| formula | symmetry | functional | remark | result | observed |
|---|---|---|---|---|---|
| Ca1 F10 Ti2 | C2 | DFT-r2SCAN | has imaginary modes | ε∞ 2.18; real part of the refractive index 1.48; birefringence 0.010; sub-bandgap reflectance 0.037; electronic polarizability αe 13.8 Å³ per formula unit; highest polar longitudinal optical phonon frequency 797 1/cm | - |
| disodium phosphite (Na₂HPO₃) | P2₁/c | DFT-HSE06 | - | ε∞ 2.29; real part of the refractive index 1.51; birefringence 0.003; sub-bandgap reflectance 0.042; electronic polarizability αe 5.99 Å³ per formula unit | - |
| Ag1 P2 Sc1 Se6 | P3̄1c | r2SCAN and r2SCAN+rVV10 | - | ε∞ 7.61; ionic dielectric constant 4.24; real part of the refractive index 2.76; birefringence 0.600; sub-bandgap reflectance 0.219; electronic polarizability αe 39.9 Å³ per formula unit | - |
| CuC₂NH₂Br | P1̄ | r2SCAN and r2SCAN+rVV10 | - | ε∞ 4.23; ionic dielectric constant 1.02; real part of the refractive index 2.06; birefringence 0.384; sub-bandgap reflectance 0.120; electronic polarizability αe 11.5 Å³ per formula unit | - |
| sodium trihydrogen selenite (NaH₃Se₂O₆) | P2₁/c | DFT-r2SCAN | has imaginary modes | ε∞ 2.80; real part of the refractive index 1.67; birefringence 0.055; sub-bandgap reflectance 0.063; electronic polarizability αe 12.8 Å³ per formula unit; highest polar longitudinal optical phonon frequency 2894 1/cm | - |
| Ba2 Ir1 O6 Sr1 | Fm3̄m | DFT-HSE06 | - | ε∞ 4.73; real part of the refractive index 2.17; birefringence 0.000; sub-bandgap reflectance 0.137; electronic polarizability αe 20.8 Å³ per formula unit | - |
| Al2 Ba3 S6 | C2/c | r2SCAN and r2SCAN+rVV10 | - | ε∞ 4.45; ionic dielectric constant 6.72; real part of the refractive index 2.11; birefringence 0.067; sub-bandgap reflectance 0.127; electronic polarizability αe 37.5 Å³ per formula unit | - |
| Mg2OS | Pmmn | DFT-HSE06 | - | ε∞ 4.15; real part of the refractive index 2.04; birefringence 0.084; sub-bandgap reflectance 0.116; electronic polarizability αe 6.77 Å³ per formula unit | - |
| BST50 (BaSrTi₂O₆) | P4/mmm | DFT-HSE06 | - | ε∞ 5.26; real part of the refractive index 2.29; birefringence 0.000; sub-bandgap reflectance 0.154; electronic polarizability αe 17.3 Å³ per formula unit | Ba0.5Sr0.5TiO3 (alloy, Pm-3m): electronic permittivity = 5.72 (298 K, square of refractive index, film deposited at 40% OMR, refractive index squared), refractive index = 2.37 (film, at 600 nm, 298 K) |
| Sr2CaV2O8 | R-3m | DFT-r2SCAN | has imaginary modes | ε∞ 3.62; real part of the refractive index 1.90; birefringence 0.012; sub-bandgap reflectance 0.097; electronic polarizability αe 19.9 Å³ per formula unit; highest polar longitudinal optical phonon frequency 1016 1/cm | - |
| O9 S3 Sr1 | P2₁ | DFT-HSE06 | - | ε∞ 2.42; real part of the refractive index 1.55; birefringence 0.065; sub-bandgap reflectance 0.047; electronic polarizability αe 14.6 Å³ per formula unit | - |
| gallium antimonate (GaSbO₄) | I4₁md | DFT-HSE06 | - | ε∞ 3.90; real part of the refractive index 1.98; birefringence 0.079; sub-bandgap reflectance 0.107; electronic polarizability αe 7.57 Å³ per formula unit | - |
| O7 Sb1 Sc1 Y2 | Imma | DFT-HSE06 | - | ε∞ 3.84; real part of the refractive index 1.96; birefringence 0.013; sub-bandgap reflectance 0.105; electronic polarizability αe 16.1 Å³ per formula unit | - |
| Ba7 F34 Fe6 Mn1 | C2/m | r2SCAN+U and HSE06 | - | ε∞ 2.37; ionic dielectric constant 8.82; real part of the refractive index 1.54; birefringence 0.009; sub-bandgap reflectance 0.045; electronic polarizability αe 54.9 Å³ per formula unit | - |
| Al1 P1 Se1 Zn1 | R3m | DFT-r2SCAN | - | ε∞ 6.84; ionic dielectric constant 2.61; real part of the refractive index 2.62; birefringence 0.037; sub-bandgap reflectance 0.200; electronic polarizability αe 13.6 Å³ per formula unit | - |
| LaYO3 | Ibca | DFT-r2SCAN | - | ε∞ 3.90; ionic dielectric constant 12.2; real part of the refractive index 1.97; birefringence 0.011; sub-bandgap reflectance 0.107; electronic polarizability αe 9.75 Å³ per formula unit | - |
| wolframite-type zinc tungstate | - | DFT-r2SCAN | - | ε∞ 4.90; ionic dielectric constant 12.9; real part of the refractive index 2.21; birefringence 0.160; sub-bandgap reflectance 0.143; electronic polarizability αe 8.87 Å³ per formula unit | refractive index = 2.2 |
| LiH | Fm-3m | DFT-r2SCAN | - | ε∞ 3.89; ionic dielectric constant 9.52; real part of the refractive index 1.97; birefringence 0.000; sub-bandgap reflectance 0.107; electronic polarizability αe 1.88 Å³ per formula unit | electronic permittivity = 3.6 (low temperature), refractive index = 1.9847 (at 589.2 nm, 298 K, prism refraction) |
| Ba1 F22 Sb2 Xe5 | Fmmm | DFT-HSE06 | - | ε∞ 2.21; real part of the refractive index 1.49; birefringence 0.117; sub-bandgap reflectance 0.038; electronic polarizability αe 39.7 Å³ per formula unit | - |
| Y2GeWO8 | I-4 | DFT-HSE06 | - | ε∞ 3.98; real part of the refractive index 1.99; birefringence 0.057; sub-bandgap reflectance 0.110; electronic polarizability αe 17.0 Å³ per formula unit | - |
| Al1 Cs1 H8 N4 | P4/n | DFT-HSE06 | - | ε∞ 2.73; real part of the refractive index 1.65; birefringence 0.033; sub-bandgap reflectance 0.061; electronic polarizability αe 12.4 Å³ per formula unit | - |
| Ge1 O4 V1 | I4₁md | DFT-HSE06 | - | ε∞ 5.57; real part of the refractive index 2.36; birefringence 0.042; sub-bandgap reflectance 0.164; electronic polarizability αe 8.27 Å³ per formula unit | - |
| Co5GaS8 | F-43m | DFT-HSE06 | - | ε∞ 12.9; real part of the refractive index 3.59; birefringence 0.000; sub-bandgap reflectance 0.318; electronic polarizability αe 41.2 Å³ per formula unit | - |
| calcium metagermanate perovskite | Pnma | DFT-r2SCAN | - | ε∞ 4.08; ionic dielectric constant 14.0; real part of the refractive index 2.02; birefringence 0.008; sub-bandgap reflectance 0.114; electronic polarizability αe 6.26 Å³ per formula unit | - |